DFT results

DD-RSH-CAM predicts that dilithium peroxide (LiO) (P42/mnm, #136) has a computed lowest direct band-gap energy E_dir of 9.135 eV and a median energy of optical transitions of 15.31 eV. As measured, LiO (P63/mmc) has an optical gap of 3.0 eV (powder, 295 K, UV/Vis diffuse reflectance). r²SCAN+rVV10 gives Ga2AlCa (Cmcm, #63) a computed E_gap of 0.00 eV. GGA-PBEsol predicts that NbV3Au4 (I4/mmm) (remark: doubtful) has a ΔE_mix vs. P4/mmm NbAu and P4/mmm VAu of 9.469 meV atom⁻¹, a νH of 0.336, a vL (polycrystal) of 4.362 km/s, a transverse acoustic velocity vT in polycrystalline form of 2.166 km/s and a θD from elastic constants of 289.9 K. r²SCAN predicts that CdSb2 (I4122, #98) ((110) biaxial strain, ε = +1.5%) has a strain perpendicular to the (110) plane of -0.797 %. LC-ωPBE gives TiSi3C4 (Amm2, #38) a computed E_gap of 7.40 eV. TM gives cassiterite (tin(IV) oxide) a volume per atom of 12.3 Å3/atom. Measurements on SnO2 (P42/mnm) find a volume of 11.91 Å³/atom (diffraction). AM05 gives Al2Pt2Ba (I4/mmm, #139) (at the lattice parameters of BaPt2Zn2) a mean density of states in a window of roughly ±0.2 eV centred on EF of 0.539 states/eV per atom. LDA predicts that AlGa4As3Sb2 (R3m, #160) has a volume per atom of 24.4 Å3/atom. HSE gives Sn5Ge4Pb3 (P3m1) a mean density of states in a window of roughly ±0.4 eV centred on EF of 0.084 states/eV per atom. HSE predicts that CuNb7 (P4/mmm, #123) (at the lattice parameters of Nb7Au) has a mean density of states in a window of roughly ±0.2 eV centred on EF of 0.726 states/eV per atom. GGA-PBEsol predicts that SnAu2BaS2Se2 (C2, #5) has a computed lowest direct band-gap energy E_dir of 0.640 eV. LDA gives Pb5CdSe6 (C2/m) (remark: doubtful: it includes the strain energy of another functional's geometry) a ΔEf of -0.49 eV atom⁻¹.